Computed values

Calculations on Ga2AlBN2P2 [Pm] with DFT-PBEsol yield a bulk modulus of 135 GPa.
With MACE-MPA-0 (machine-learned potential), we obtain for Hf2ZrTiN4 [Pmmm] a bulk modulus of 271 GPa.
With DFT-PBEsol, we obtain for InGaS3 [Cc] a bulk modulus of 26 GPa.
Calculations on Sc2GaAlS6 [R3] with MACE-MPA-0 (machine-learned potential) yield a bulk modulus of 84 GPa.
With PET-OMAD-S+D3(BJ) (machine-learned potential), we obtain for Sr4SeS3 [Pm-3m] a bulk modulus of 55 GPa.
With PET-MAD-S 1.6 (machine-learned potential), we obtain for TiNb2CN2 [Imm2] a bulk modulus of 274 GPa.
Calculations on Pt3Au [Pm-3m] with DFT-PBE yield a bulk modulus of 219 GPa.
Calculations on Nb2Mo2SeS5 [Pm] with PET-OMat-S (machine-learned potential) yield a bulk modulus of 80 GPa.
With MACE-MPA-0+D3(BJ) (machine-learned potential), we obtain for In3NPAs [Cm] a bulk modulus of 76 GPa.
With SevenNet-l3i5 (machine-learned potential), we obtain for CoAgAl4 [R-3m] a bulk modulus of 102 GPa.
Calculations on AgGaTe2 [I-42d] with PET-OMat-S (machine-learned potential) yield a bulk modulus of 40 GPa. In the lab, it shows a bulk modulus of 41.21 GPa (powder).
Calculations on Cu with DFT-PBEsol yield a bulk modulus of 167 GPa. Experiment gives it a bulk modulus of 137.1 GPa (300 K, ultrasonic pulse-echo).
With SevenNet-l3i5 (machine-learned potential), we obtain for Sc2MgZnAl2O8 [Imm2] a bulk modulus of 161 GPa.
Calculations on MnCoFeNi5 [P4/mmm] with PET-OMat-S (machine-learned potential) yield a bulk modulus of 141 GPa.
With GFN1-xTB (tight binding), we obtain for GaAl5AsP5 [Pmm2] a bulk modulus of 69 GPa.
Calculations on Co2PtPdSi2 [P-4m2] with SevenNet-l3i5 (machine-learned potential) yield a bulk modulus of 182 GPa.
Calculations on Li4Si3GeO10 [P1] with SevenNet-0+D3(BJ) (machine-learned potential) yield a bulk modulus of 74 GPa.
Calculations on NiPt3Pd2Au2 [Fmm2] with MACE-MPA-0 (machine-learned potential) yield a bulk modulus of 174 GPa.
With MACE-MPA-0 (machine-learned potential), we obtain for Hf2TiSnO8 [P2] a bulk modulus of 164 GPa.
With MACE-MPA-0 (machine-learned potential), we obtain for EuAg4Au [Cmmm] a bulk modulus of 65 GPa.
Calculations on Al2Ga2MgZnO8 [Imm2] with MACE-MPA-0 (machine-learned potential) yield a bulk modulus of 175 GPa.
With DFT (LDA), we obtain for Al2SSe [P-6m2] a bulk modulus of 34 GPa.
Calculations on HfZr2W3N6 [P3] with PET-MAD-S 1.6 (machine-learned potential) yield a bulk modulus of 284 GPa.
Calculations on MnFe2Ni3 [P2/m] with PET-OMat-S (machine-learned potential) yield a bulk modulus of 119 GPa.
Calculations on MgZn4O5 [I-4] with MACE-MPA-0 (machine-learned potential) yield a bulk modulus of 127 GPa.
Calculations on CsRbNi2Cl6 [P-6m2] with r2SCAN+rVV10 yield a bulk modulus of 24 GPa.
With DFT-PBEsol, we obtain for Na4H3F [Pm-3m] a bulk modulus of 30 GPa.
Calculations on ScInN2 [R-3m] with MACE-MPA-0 (machine-learned potential) yield a bulk modulus of 158 GPa.
With DFT-PBE, we obtain for InGaAlAs3 [Imm2] a bulk modulus of 58 GPa.
Calculations on Li3TlTe3 [Pm-3m] with DFT-PBE yield a bulk modulus of 27 GPa.
Calculations on Ta2WMo2 [Cm] with EAM (force field) yield a bulk modulus of 247 GPa.
Calculations on WGeSi [I4mm] with PET-MAD-S 1.6 (machine-learned potential) yield a bulk modulus of 189 GPa.